DFT results

Calculations on trigonal magnesium mercury sulfide (MgHg5S6) (P3m1, no. 156) with PET-OMat-S (machine-learned potential) yield a cell volume per atom of 26.3 Å³/atom. Calculations on Zn7S4Se3 (R3m) (R3m order with 14% unlike pairs) with PET-MAD-S 1.6 (machine-learned potential) yield a cell volume per atom of 20.9 Å³/atom. With DFT (LDA), we obtain for delta-HfN a cell volume per atom of 11.1 Å³/atom. When it is measured, the volume is 11.53 Å³/atom (diffraction). With rSCAN, we obtain for cubic In (Fm-3m, no. 225) a cell volume per atom of 26.2 Å³/atom. In experiments on In (I4/mmm), the volume is 25.49 Å³/atom (diffraction). Calculations on tetragonal barium aluminum hafnium oxide (BaAl2HfO6) (P4/mmm, no. 123) with PET-OMat-S (machine-learned potential) yield a cell volume per atom of 10.7 Å³/atom. With PET-OMat-S (machine-learned potential), we obtain for ScInO3 (P63/mmc) (at 3 GPa) a cell volume per atom of 13.1 Å³/atom. With r²SCAN+rVV10, we obtain for Pb2SnI6 (P-3m1) (+3% biaxial strain in the (0001) plane) a cell volume per atom of 43.0 Å³/atom. Calculations on tetragonal lead zirconium oxide (PbZrO3) (P4mm, no. 99) with DFT (LDA) yield a cell volume per atom of 14.0 Å³/atom. In the lab, PbZrO3 (Pbam) shows a volume of 14.27 Å³/atom (100 K, diffraction). With PET-OMat-S (machine-learned potential), we obtain for tetragonal Ni2Zn2SbAs (P4mm, no. 99) (uniaxial strain ε = -1% along [001]) a cell volume per atom of 15.2 Å³/atom. With DFT (r2SCAN), we obtain for corderoite (Hg3S2Cl2) (I213) (at 4 GPa) a cell volume per atom of 23.6 Å³/atom. As measured, Hg3S2Cl2 (I213) at ambient pressure has a volume of 25.52 Å³/atom (diffraction). Calculations on monoclinic ordered Cd0.25Zn0.75Se (Pm, no. 6) with revPBE+D3 yield a cell volume per atom of 24.4 Å³/atom. With r²SCAN+rVV10, we obtain for 1T-PtSe2 (P-3m1) a cell volume per atom of 21.3 Å³/atom. Measurements on it find a volume of 20.18 Å³/atom (diffraction). Calculations on monoclinic potassium sodium vanadium oxide (K2NaV3O9) (Pm, no. 6) with PBE+U yield a cell volume per atom of 14.7 Å³/atom. With PBE+U, we obtain for monoclinic nickel chromium vanadium oxide (Ni2CrVO6) (P2_1/m, no. 11) a cell volume per atom of 9.8 Å³/atom. With PET-OMAD-S (machine-learned potential), we obtain for orthorhombic ordered AuGa0.5Al1.5 (Pmmm, no. 47) (at a pressure of 9 GPa) a cell volume per atom of 17.2 Å³/atom. With MACE-MPA-0 (machine-learned potential), we obtain for orthorhombic calcium fluoride (CaF2) (Pnma, no. 62) a cell volume per atom of 13.0 Å³/atom. Measurements on CaF2 (Fm-3m) find a volume of 13.59 Å³/atom (diffraction). With DFT-PBE, we obtain for orthorhombic ruthenium vanadium oxide (RuV3O8) (Cmmm, no. 65) (uniaxial strain ε = -0.5% along [001]) (remark: doubtful) a cell volume per atom of 10.1 Å³/atom. Calculations on hexagonal MoWS2Se2 (P-6m2, no. 187) (biaxially strained by +0.75% in the (0001) plane) with PET-MAD-S 1.6+D3(BJ) (machine-learned potential) yield a cell volume per atom of 19.4 Å³/atom. Calculations on hexagonal indium gallium phosphide (InGa2P3) (P6_3mc, no. 186) with DFT (r2SCAN) yield a cell volume per atom of 22.0 Å³/atom. With MACE-MPA-0 (machine-learned potential), we obtain for trigonal manganese niobium phosphide (MnNbP2) (P-3m1, no. 164) a cell volume per atom of 14.2 Å³/atom. With DFT-PBEsol, we obtain for CrB-type NiB (uniaxial strain ε = -0.75% along [001]) a cell volume per atom of 7.8 Å³/atom. Experiment gives unstrained NiB (Cmcm) a volume of 8.02 Å³/atom (diffraction). Calculations on SrHfO2 (R3m) with MACE-MPA-0 (machine-learned potential) yield a cell volume per atom of 17.9 Å³/atom. Calculations on SiS2-type BeCl2 (biaxially strained by +2% in the (100) plane) with DFT (LDA) yield a cell volume per atom of 20.2 Å³/atom. When unstrained BeCl2 (Ibam) is measured, the volume is 22.58 Å³/atom (diffraction). Calculations on monoclinic PdAu3 intermetallic (C2/m, no. 12) with EAM (force field) yield a cell volume per atom of 16.4 Å³/atom.